rev-vdW-DF2 predicts that a sheet of SnPtS4 (space group P2/m) (1L nanosheet) has an electron affinity χ of 5.08 eV. LDA gives the (100) face of HfO2 (hafnium dioxide) (space group P42/nmc) (7.1 Å thick) an electron affinity χ of 2.43 eV. When HfO2 (phase not stated) is measured, the electron affinity is 2.5 eV. LDA predicts that the (10-10) face of 2H delafossite copper(I) gallium oxide (12.7 Å thick) has an electron affinity χ of 4.48 eV. PBE gives the (11-20) face of YAlO3 (yttrium monoaluminate) (space group R-3c) (5.3 Å thick) an electron affinity χ of 2.32 eV. WC predicts that a sheet of γ-GaSe (space group R3m) (2 layers) has an electron affinity χ of 3.93 eV. As measured, GaSe (phase not stated) has an electron affinity of 3.35 eV. HSE06 predicts that a sheet of ordered W0.5Mo0.5O3 (space group Amm2) (2 layers thick) (remark: doubtful) has an electron affinity χ of 8.06 eV. PBE gives the (11-20) surface of Y2ScGaN4 (space group R3m) (8.2 Å film) an electron affinity χ of 2.44 eV. PBEsol gives a (10-10) film of Sc2GaN3 (about 8 Å thick ({211} on the underlying cubic axes), with Y for the outermost Sc) an electron affinity χ of 3.35 eV. HSE06@PBE predicts that a sheet of PbCdTe2 (space group R3m) (3 layers thick) (remark: doubtful: the k-mesh, or the interpolation on it, may be too coarse) has an electron affinity χ of 4.43 eV. HSE06@PBE predicts that the (100) surface of monoclinic GaAlO3 (space group C2/m) (5.8 Å film) has an electron affinity χ of 3.27 eV. r2SCAN+D3(BJ) gives a sheet of Hf2ZrTiN4Br4 (space group Fmm2) (2 layers) (remark: doubtful) an electron affinity χ of 5.18 eV. HSE06@PBE gives the (110) surface of zinc-blende ZnS (space group F-43m) (5.7 Å film) an electron affinity χ of 3.26 eV. In the lab, the (110) surface of ZnS (F-43m) shows an electron affinity of 3.8 eV ((110) face, photoemission ionisation energy minus band gap). PBEsol gives the (11-20) face of Ga3P2As (space group P3m1) (5.8 Å thick) an electron affinity χ of 5.01 eV. LAK gives the (11-20) surface of InGaP2 (space group P3m1) (8.0 Å film) an electron affinity χ of 3.60 eV. PBE0@PBE gives the (010) face of ordered Hf0.5Zr0.5O2 (space group Pmmn) (3.6 Å thick) an electron affinity χ of 1.41 eV. HSE06 gives the (010) face of karrooite (magnesium dititanate) (space group Cmcm) (9.8 Å thick) an electron affinity χ of 4.55 eV. MS2 predicts that the (0001) face of 4H-germanium (H-capped slab of thickness 6.7 Å) has an electron affinity χ of 3.96 eV. PBE+D3 predicts that the (11-20) face of InGaPSb (space group R3m) (6.4 Å thick) has an electron affinity χ of 4.49 eV. PBEsol predicts that the (100) surface of MgSiO3 (space group C2/m) (6.3 Å film) has an electron affinity χ of 3.01 eV. r2SCAN gives the (10-11) face of hexagonal lanthanum oxysulphide (space group P-3m1) (9.3 Å thick) an electron affinity χ of 1.72 eV. HSE06@PBE predicts that the (010) face of RbTlTe (space group Pnma) (7.7 Å thick) has an electron affinity χ of 2.59 eV. PBE predicts that the (11-20) face of ordered AlP0.75As0.25 (space group R3m) (7.9 Å thick) has an electron affinity χ of 4.31 eV. PBEsol predicts that the (110) surface of MgO (space group Fm-3m) (7.5 Å film) has an electron affinity χ of 2.89 eV. Measurements on MgO (Fm-3m) find an electron affinity of 1 eV. PW91 predicts that the (11-20) surface of BaCaF4 (space group R-3m) (6.2 Å film) has an electron affinity χ of 1.06 eV. PBE predicts that the (001) surface of YTaO4 (space group P21) (5.4 Å film) has an electron affinity χ of 1.21 eV. PBE0@PBE predicts that a sheet of α-platinic oxide (space group P-3m1) (2 layers thick) has an electron affinity χ of 4.76 eV. HSE06 gives the (110) face of zinc-blende mercury(II) selenide (6.6 Å thick) an electron affinity χ of 4.48 eV. r2SCAN predicts that the (100) face of zircon thorium orthogermanate (10.9 Å thick) has an electron affinity χ of 2.92 eV. AM05 gives the (110) face of Lu2Si2O7 (lutetium disilicate) (space group C2/m) (10.6 Å thick) an electron affinity χ of 2.21 eV. vdW-DF-cx gives a sheet of Sb2Te3 (space group R-3m) (1 layer) an electron affinity χ of 4.15 eV. HSE06 gives the (010) face of GeSc2SeTe3 (space group Imm2) (14.5 Å thick) an electron affinity χ of 3.94 eV. PBE+D3 predicts that the (11-20) face of CdHgSSe (space group R3m) (4.2 Å thick) has an electron affinity χ of 3.94 eV.